DFT results

* InTe in R3m: optB86b-vdW volume 35.9 Å³/atom; vs experiment: InTe (Fm-3m): volume 29.22 Å³/atom (diffraction)
* AlInPAs in Pmc21: PBEsol volume 24.0 Å³/atom
* Al5PSb4 in I-4: r2SCAN energy of formation -0.34 eV/atom
* InAgCsFrCl6 in F-43m: N12-SX calculated smallest direct gap 2.203 eV
* Mn5SbTe2 in I4/mmm: LDA density of states within about 0.2 eV of the Fermi level 0.680 states/eV per atom, spin polarisation near the Fermi level -30.91 %, largest spin moment on one atom 2.190 μB
* ZnCd5S4Se2 in P3m1: PBEsol (remark: doubtful) mean electronic relative permittivity 6.842, mean lattice thermal conductivity at 300 K 4.356 W/(m K), lattice thermal conductivity across the c axis at 300 K 4.746 W/(m K), lattice thermal conductivity along the c axis at 300 K 3.576 W/(m K), mean lattice thermal conductivity at 300 K with a single isotope of each element 4.459 W/(m K), long-wavelength refractive index (mean over directions) 2.616
* IrTaCa in P4/nmm: HSE03+SOC density of states within about 0.2 eV of the Fermi level 0.629 states/eV per atom
* Mo2CaBaN2 in P-4m2: LDA energy of formation -0.47 eV/atom